Calculated properties

Q: What does revTPSS give for CsInCl3 (cesium indium chloride) (space group I4/m)?
A: The a-axis length is 17.183 Å and the lattice parameter c is 11.115 Å.

Task: estimate the revTPSS result for cubic Cs2NaFeCl6.
Answer: a-axis length 10.423 Å
Experiment gives it a = 10.278 Å (30 K, neutron powder diffraction).

Task: estimate the rev-vdW-DF2 result for D024 HfPd3.
Answer: a-axis length 5.624 Å and lattice parameter c 9.227 Å
When it is measured, a = 5.606, c = 9.211 Å (TiNi3 type).

Q: What does OFR2 give for chalcopyrite CuGaS2?
A: The a-axis length is 5.296 Å and the lattice parameter c is 10.489 Å.
When CuGaS2 (I-42d) is measured, a = 5.35 Å (chalcopyrite, 300 K).

Task: estimate the DFT-r2SCAN result for huntite-type GdFe3(BO3)4.
Answer: a-axis length 9.565 Å and lattice parameter c 7.582 Å
In experiments on it, a = 9.52, c = 7.544 Å (297 K, diffraction).

Task: estimate the optB86b-vdW result for ferroelectric LiNbO3.
Answer: a-axis length 5.146 Å and lattice parameter c 13.900 Å
When it is measured, a = 5.146, c = 13.859 Å (ferroelectric R3c, single crystal, hexagonal setting, single-crystal XRD).

Q: What does r2SCAN+rVV10 give for Heusler Pd2ZrAl?
A: The a-axis length is 6.404 Å.
In experiments on it, a = 6.394 Å (polycrystal, powder X-ray diffraction).

Q: What does RPBE give for C15 CePt2?
A: The a-axis length is 7.827 Å.
When CePt2 (Fd-3m) is measured, a = 7.725 Å (C15).

Q: What does DFT-r2SCAN give for α-TeO2 (space group P4_12_12)?
A: The a-axis length is 4.842 Å and the lattice parameter c is 7.697 Å.
Experiment gives it a = 4.808, c = 7.612 Å (diffraction).

Task: estimate the vdW-DF3-opt2 result for Cr23C6 (chromium carbide) (space group Fm-3m).
Answer: a-axis length 10.484 Å
As measured, it has a = 10.638 Å (cubic).

Task: estimate the DFT-HSE06 result for β-SrCN2 (space group R-3m).
Answer: a-axis length 3.988 Å and lattice parameter c 15.050 Å
Experimentally, SrCN2 (R-3m) has a = 3.973, c = 15.028 Å (293 K, diffraction).

Q: What does DFT-r2SCAN give for ottemannite Sn2S3 (space group Pnma)?
A: The a-axis length is 9.184 Å, the cell parameter along the b axis is 3.759 Å and the lattice parameter c is 14.419 Å.
Experimentally, it has a = 8.864, b = 3.747, c = 14.02 Å (diffraction, on the paper's own axes).

Q: What does BEEF-vdW give for AlB2-type TiB2 (space group P6/mmm)?
A: The a-axis length is 3.030 Å and the lattice parameter c is 3.223 Å.
In the lab, TiB2 (P6/mmm) shows a = 3.025, c = 3.233 Å (AlB2 type).

Task: estimate the B3LYP result for RbCuZrS3 (rubidium copper zirconium sulfide) (space group Cmcm).
Answer: a-axis length 3.839 Å, cell parameter along the b axis 15.069 Å and lattice parameter c 9.985 Å
Measurements on it find a = 3.76 Å (single crystal, 293 K, single-crystal X-ray diffraction, on the paper's own axes).

Task: estimate the DFT-r2SCAN result for C14 YOs2 (space group P63/mmc).
Answer: a-axis length 5.270 Å and lattice parameter c 8.915 Å
In the lab, it shows a = 5.307, c = 8.786 Å (MgZn2 type (C14)).

Q: What does DFT-PBE give for hexagonal La2O2S?
A: The a-axis length is 4.066 Å and the lattice parameter c is 6.968 Å.
As measured, it has a = 4.051, c = 6.943 Å (hexagonal).

Q: What does BLYP give for tetragonal MoSi2?
A: The a-axis length is 3.277 Å and the lattice parameter c is 7.961 Å.
In experiments on it, a = 3.2, c = 7.85 Å (tetragonal).

Task: estimate the rev-vdW-DF2 result for chalcopyrite ZnSnP2 (space group I-42d).
Answer: a-axis length 5.671 Å and lattice parameter c 11.379 Å
In the lab, it shows a = 5.651 Å.

Q: What does vdW-DF2 give for L12 ScPt3 (space group Pm-3m)?
A: The a-axis length is 4.130 Å.
Experiment gives it a = 3.958 Å (diffraction).

Task: estimate the vdW-DF2 result for intermetallic RhGa3 (space group P4_2/mnm).
Answer: a-axis length 6.791 Å and lattice parameter c 7.110 Å
When RhGa3 (P42/mnm) is measured, a = 6.481, c = 6.527 Å (powder XRD).

Task: estimate the r2SCAN+D4 result for K2Te (space group Fm-3m).
Answer: a-axis length 8.152 Å
When K2Te (Fm-3m) is measured, a = 8.168 Å (antifluorite).

Q: What does LAK give for TiBr4 (space group Pa-3)?
A: The a-axis length is 11.194 Å.
In experiments on it, a = 11.25 Å (cubic, SnI4 type).

Task: estimate the DFT-PBEsol result for BaNd2Ti3O10 (space group P21/m) (remark: it relaxed far from the starting structure).
Answer: a-axis length 7.663 Å, cell parameter along the b axis 7.583 Å, lattice parameter c 14.347 Å and β 97.62 degrees

Task: estimate the optB86b-vdW result for Cu3SbSe4 (space group I-42m).
Answer: a-axis length 5.690 Å and lattice parameter c 11.321 Å
In the lab, it shows a = 5.654, c = 11.256 Å (tetragonal).